According to DFT-PBEsol, a neutral Mo-on-Nb antisite (next to 4 Mo and 4 Nb) in Nb2VMo [F-43m] (32-atom cell, from the pure elements) has an E_f of -0.28 eV. According to optB86b-vdW, Ni3Sn4 [R-3m] (remark: doubtful: it includes the strain energy of another functional's geometry) has a formation energy per atom of -0.25 eV per atom. In the lab, Ni3Sn4 (C2/m) shows a formation enthalpy of -168 kJ/mol. At the HSE12s level, the (11-20) surface of KCaBiI6 [P312] (7.9 Å film) shows a computed Eg of 3.08 eV. At the DFT-HSE06 level, the (0001) MnFe4 surface [R-3m] (slab thickness = 8.0 Å) (remark: doubtful) shows a WF of 3.89 eV. At the DFT-r2SCAN level, a neutral vacancy on the oxygen sublattice (V_O) (next to 2 Ga and 1 Ta) in GaTaO4 [Pnc2] (24 atoms per supercell, pure elements as reference) shows an E_f of 5.36 eV. According to PET-OMat-S (machine-learned potential), Rb2O [R-3m] has a cell volume per atom of 34.1 Å^3/atom. In experiments on Rb2O (Fm-3m), the volume is 25.52 Å³/atom (diffraction). At the DFT-PBEsol level, the (0001) surface of Pt2Te [P63/mmc] (17.4 Å film) shows a WF of 5.06 eV. According to LAK, NbPd12Al3 [P4/mmm] (remark: doubtful: it includes the strain energy of another functional's geometry) has a formation energy per atom of -0.45 eV per atom. According to rVV10, lanthanum replacing neptunium (La_Np) in YNpSb2 [P4/mmm] (site fraction 1/8) has a D(E) averaged from about 0.4 eV below to about 0.4 eV above EF of 1.046 states/eV per atom, a spin polarization P close to the Fermi level of 82.52 %, a M_tot per cell of 26.99 μ_B and a largest atomic spin magnetic moment of 3.587 μ_B. According to rMS-RPBEl, CoPtNiSi3 [R3m] has a D(E) averaged from about 0.2 eV below to about 0.2 eV above EF of 0.494 states/eV per atom. According to DFT-r2SCAN, Ag12In3Au [Fmm2] has a density of 10.55 g cm⁻³, an average nearest-neighbor distance of 2.919 Å, a length of lattice vector a of 9.607 Å, a unit cell dimension b of 11.88 Å, a length of lattice vector c of 10.12 Å and a mean In–neighbor distance (12 nearest neighbors) of 2.953 Å. According to WC, TiRh7 [Fm-3m] has a D(E) averaged from about 0.4 eV below to about 0.4 eV above EF of 1.014 states/eV per atom.